Calculated properties

When titanium silver boride (TiAgB) (#160) is calculated with r²SCAN, the bulk modulus B is 139 GPa.
When the Sr-Hg-Al compound SrHgAl (#44) is calculated with r²SCAN, the theoretical energy gap including spin-orbit interaction is 0.00 eV.
We ran r²SCAN on ZrCuZn5 (P4/mmm) (remark: metallic, and in good metals electrons carry most of the heat) and found that its B/G ratio is 1.87, its longitudinal sound velocity v_L is 4.96 km/s, its transverse speed of sound is 2.77 km/s, its mean acoustic wave velocity is 3.09 km/s, its Θ_D is 366 K and its minimum lattice thermal conductivity is 0.93 W/mK.
In the lab, YbMnO3 (P63cm) shows a volume of 12.03 Å³/atom (293 K, diffraction). We ran r2SCAN+U on ytterbium manganese oxide (YbMnO3) (#185) and found that its V/N is 12.0 A^3/atom.
When the V-Cr-Pt compound VCrPt2 (#123) is calculated with r²SCAN, the V 3d partial density of states at the Fermi level per eV per V atom is 1.14, the Cr 3d partial density of states at the Fermi level per eV per Cr atom is 0.74 and the Pt 5d partial density of states at the Fermi level per eV per Pt atom is 0.34.
We ran r²SCAN on Ti3GeC (#62) and found that its mean Bader effective charge Q_B of Ti is 1.31 e, its mean Bader effective charge Q_B of Ge is -1.82 e and its mean Bader effective charge Q_B of C is -2.10 e.
When cerium gallium oxide (CeGaO3) (#62) is calculated with r2SCAN+U, the Ga 4p orbital occupancy per atom is 0.7, the gallium 4p band centre (filled states only, valence band top at zero) is -6.04 eV, the O 2p orbital occupancy per atom is 4.9 and the oxygen 2p band centre (filled states only, valence band top at zero) is -4.39 eV.
We ran r²SCAN on AgTiO5P (#15) and found that its energy above the convex hull is 27 meV/atom, its cohesive energy (E_coh) is 5.50 eV atom⁻¹ and its volumetric mass density is 4.74 g cm⁻³.